Calculations on orthorhombic Bi2O3 (Pbca) with r2SCAN+rVV10 yield a B0 of 33 GPa. In experiments on Bi2O3 (alpha, monoclinic, P21/c), the bulk modulus is 85.4 GPa (powder, 300 K, high-pressure synchrotron XRD). Calculations on cubic Sn2Sr6NF (Fm-3m) with r2SCAN meta-GGA yield a B0 of 41 GPa. Calculations on trigonal BaGeSi (P3m1) with r2SCAN meta-GGA yield a B0 of 33 GPa. Calculations on hexagonal MnCrSi4 (P6222) with r2SCAN meta-GGA yield a B0 of 195 GPa.